First-principles data

orthorhombic Zr3VCN (space group Imm2), on the lattice of Ti3VCN
functional: r2SCAN
average nearest-neighbor distance: 2.042 angstrom
⟨dNN⟩ (Zr site, 3-fold coordination): 2.104 angstrom

SrAlInSnO6 (space group R3)
functional: r²SCAN+D3(BJ)-ATM
remark: without LO-TO splitting
highest phonon wavenumber at q = 0 (without LO–TO splitting): 693 cm⁻¹

Y2Ge2O7 (space group C2/m), +2% biaxial strain in the (001) plane
functional: CHGNet 0.3.0+D3(BJ) (machine-learned potential)
cell volume per atom: 14 Å³/atom
experiment: unstrained Y2Ge2O7 (P41212): volume = 13.02 Å³/atom (diffraction)

SrZnGa2O5 (space group C2)
functional: r²SCAN+D4
lowest ω_opt(Γ) (< 0 if imaginary): 48.50 cm⁻¹
relative permittivity εr (electronic contribution, averaged over directions): 3.798
static refractive index n(0) averaged over directions: 1.949

tetragonal CdSiBi2 (space group I-42d), -1% uniaxial strain along [100]
functional: PBEsol
computed VBM–CBM gap: 0.0 eV

Ba2AgP (space group R-3m)
functional: PBEsol
electron effective mass: 0.28 mₑ

tetragonal CuAu2AsSe4 (space group I-42m)
functional: r2SCAN
enthalpy of formation: 0.0 eV per atom

monoclinic Mg5CdS6 (space group C2/m)
functional: r²SCAN0
computed min. direct gap: 4.174 eV

tetragonal ZnAl2Se4 (space group P-42m)
functional: DD-r²SCANH
computed VBM–CBM gap: 3.5 eV
experiment: ZnAl2Se4 (I-4): band gap = 3.5 eV (single crystal, 298 K)

monoclinic WAlO4 (space group C2/m), +2% biaxial strain in the (001) plane
functional: r2SCAN
strain energy per atom: 10.55 meV per atom
avg. in-plane stress (+ = tension): 8.447 GPa

cubic Ti3PbB (space group Pm-3m)
functional: mBEEF
cell volume per atom: 16 Å³/atom

SiGeN2O (space group P1), +1.5% biaxial strain in the (001) plane
functional: PET-OMat-S (machine-learned potential)
remark: without LO-TO splitting
highest phonon wavenumber at q = 0 (without LO–TO splitting): 907 cm⁻¹

trigonal AuNiSb2 (space group P-3m1)
functional: PBEsol
cell volume per atom: 20 Å³/atom

tetragonal SnTe3 (space group P4/mmm)
functional: r2SCAN
remark: doubtful
density of states within about 0.2 eV of the Fermi energy: 0.488 states/eV per atom
Fermi velocity averaged over the Fermi surface: 9.738 10⁵ m/s

cubic LiMgHgBi (space group F-43m)
functional: PET-OMat-S (machine-learned potential)
bulk elastic modulus: 40 GPa

AlP (space group P42/mnm), +3% biaxial strain in the (100) plane
functional: SG4
remark: doubtful
εs: 11
experiment: unstrained AlP (zincblende, F-43m): static permittivity = 9.8 (298 K)